crystal  symmetry  case  experimental value  method  remark  result
tetragonal HfZr₄Cu  No. 123  -  -  r2SCAN  -  E_f -0.03 eV/atom
monoclinic Ag₂In₂SeS₃  No. 5  +1% biaxial strain in the (001) plane  -  HSE06  -  volume 25.8 Å^3/atom
cubic CaLaAuGa  No. 216  -  -  PET-OMat-S (machine-learned potential)  without LO-TO splitting  maximum zone-center phonon frequency (no LO-TO splitting) 164 1/cm
tetragonal MnGaSn  No. 107  +1.5% biaxial strain in the (001) plane, other dimensions held  -  LDA (VWN)  -  DOS near E_F (about ±0.4 eV) 0.743 states/eV per atom; largest local spin magnetic moment μ_spin 3.264 Bohr magnetons
orthorhombic Cs₄Br₃I  No. 65  -  -  PBEsol  without LO-TO splitting  maximum zone-center phonon frequency (no LO-TO splitting) 80 1/cm
Sn2GeSi  Cm  -  -  PET-MAD-S 1.6 (machine-learned potential)  -  volume 22.7 Å^3/atom
tetragonal HfTa₂Mo  No. 123  -  -  PET-MAD-S 1.6 (machine-learned potential)  -  G_Hill 67.15 GPa; Young's modulus (Voigt–Reuss–Hill average) 173.8 GPa; C11 239.9 GPa; C12 98.14 GPa; C13 103.3 GPa; C33 184.8 GPa
monoclinic BeZnTe₂  No. 8  -  -  r2SCAN  -  E_f -0.50 eV/atom
MgGa2Se3Te  P1  -  -  PBEsol  -  average high-frequency dielectric constant 7.494; polarization-averaged long-wavelength refractive index 2.737
orthorhombic BaSrBiInS₅  No. 36  -  -  AM05  doubtful: it includes the strain energy of another functional's geometry  Ba₂BiInS₅–Sr₂BiInS₅ mixing energy (Cmc21 endmembers as reference) 1.502 meV atom⁻¹
La2Ru2Zn  Immm  -  -  BLYP  -  DOS near E_F (about ±0.2 eV) 0.586 states/eV per atom
tetragonal Cs₄TeHI  No. 107  -  -  rev-vdW-DF2  -  K_0 12 GPa
rhombohedral SrNiCuAl  No. 160  -  -  r2SCAN  -  phonon-limited in-plane resistivity ρ_ab at 300 K 8.709 μΩ-cm; phonon-induced electrical resistivity in the c direction at 300 K 45.08 μΩ-cm; λ 0.343; conduction-electron mean free path at 300 K 10.37 nm
rhombohedral SrZnO₂  No. 166  -  -  LDA  -  C13 61.57 GPa; C33 216.6 GPa; C44 1.90 GPa; Poisson's ratio (Hill) 0.421
tetragonal PdCuSbO  No. 129  -  -  MACE-MPA-0 (machine-learned potential)  -  G_Hill 21.12 GPa; Young's modulus (Voigt–Reuss–Hill average) 56.69 GPa; C11 129.9 GPa; C12 73.97 GPa; C13 38.53 GPa; C33 54.18 GPa
orthorhombic Cs₂CaI₃Cl  No. 71  -  -  r2SCAN  doubtful  hole conductivity effective mass (directional harmonic mean) 1.599 m₀
rhombohedral Li₂KInCl₆  No. 148  -  -  r2SCAN  doubtful  hole conductivity effective mass (directional harmonic mean) 1.714 m₀
SrHfNbVO8  Cm  -  -  PBEsol  -  static k value 12.1
tetragonal V₂Te  No. 129  -  -  optB88-vdW  -  DOS near E_F (about ±0.4 eV) 0.847 states/eV per atom
orthorhombic InGaS₃  No. 36  -0.75% biaxial strain in the (010) plane  -  r2SCAN+D3(BJ)  -  distance from Ga to its farthest first-shell neighbor 2.330 Å; strain perpendicular to the (010) plane 0.603 %
tetragonal BaRhGe₃  No. 107  -  -  vdW-DF-C09  -  E_f -0.66 eV/atom
cubic Hf₃N₄  No. 220  -  band gap = 1.8 eV (at an unstated temperature, by x-ray absorption and emission)  HSE06  -  calculated bandgap 1.96 eV
monoclinic InAlSe₂  No. 12  -  -  PET-OMAD-S (machine-learned potential)  without LO-TO splitting  maximum zone-center phonon frequency (no LO-TO splitting) 430 1/cm
trigonal TiSn₂S₄Se₂  No. 164  -  -  r2SCAN+rVV10  -  K_0 36 GPa
Ta2ZrGe6  C222  -  -  r2SCAN+rVV10  -  DOS near E_F (about ±0.2 eV) 0.240 states/eV per atom
monoclinic PtCl₃I  No. 12  +2.4% biaxial strain in the (001) plane  -  rVV10  -  calculated lowest direct bandgap 0.336 eV
rhombohedral Ca₂Rh₃Sb  No. 166  on the lattice of Ca2Rh3As  -  PBEsol  -  phonon-limited in-plane resistivity ρ_ab at 300 K 40.77 μΩ-cm; phonon-induced electrical resistivity in the c direction at 300 K 21.52 μΩ-cm; λ 0.377; conduction-electron mean free path at 300 K 6.404 nm
cubic Li₃SbO₄  No. 218  -  -  PBEsol  doubtful  hole conductivity effective mass (directional harmonic mean) 1.622 m₀
LaGe5  Immm  -  -  PBEsol  -  volume 20.5 Å^3/atom
SrGa4O7  C2/c  -0.75% uniaxial strain along [010]  -  CHGNet 0.3.0 (machine-learned potential)  -  E_strain 0.235 meV atom⁻¹; σ (uniaxial, tension positive) -0.671 GPa
orthorhombic Sr₂Ag₂AsPO₈  No. 38  -  -  AM05  doubtful: it includes the strain energy of another functional's geometry  E_f -1.82 eV/atom
monoclinic FeAsTe  No. 14  -  -  HISS  -  volume 17.6 Å^3/atom